DFT results

Measurements on SrSnO3 (Pnma) find a volume of 13.07 Å³/atom (diffraction). WC gives cubic SrSnO3 a V/N of 13.7 Å³ per atom.

rev-vdW-DF2 gives ordered Sn0.125Ge0.875Se0.625Te0.375 in Pm (+1.5% biaxial strain parallel to (001)) a V/N of 26.4 Å³ per atom.

In the lab, Na2CrO4 (Cmcm) shows a volume of 13.84 Å³/atom (diffraction). r²SCAN gives Na2CrO4 in Cmcm a V/N of 13.5 Å³ per atom.

When unstrained Nb3Sb (Pm-3n) is measured, the volume is 18.19 Å³/atom (diffraction). r²SCAN gives A15 Nb3Sb (-3.6% biaxial strain parallel to (001)) a V/N of 17.5 Å³ per atom.

RPBE gives ordered ScGa0.5Al0.5O3 in R3 a V/N of 10.9 Å³ per atom.

GFN1-xTB (tight binding) gives ordered Ge0.75Si0.25 in P-3m1 (-0.8% strain applied along the [0001] axis) a V/N of 23.6 Å³ per atom.

PW91 gives Ag3AuCu2Sn2 in Pm (+1.5% biaxial strain parallel to (010)) a V/N of 18.2 Å³ per atom.

GGA-PBE predicts that Tm3Mn3Sb4 in Fdd2 has a V/N of 23.1 Å³ per atom.

GGA-PBE predicts that RbCa4AsO3 in P-6m2 has a V/N of 25.0 Å³ per atom.

As measured, Co (Fm-3m) has a volume of 11.13 Å³/atom (diffraction). GGA-PBEsol predicts that Co in Fd-3m has a V/N of 11.0 Å³ per atom.

When GeSe (Pnma) is measured, the volume is 22.91 Å³/atom (diffraction). rev-vdW-DF2 predicts that GeSe in P6_3mc has a V/N of 28.4 Å³ per atom.

GGA-PBEsol gives HfWO5 in Pm (+1.5% biaxial strain parallel to (100)) a V/N of 13.9 Å³ per atom.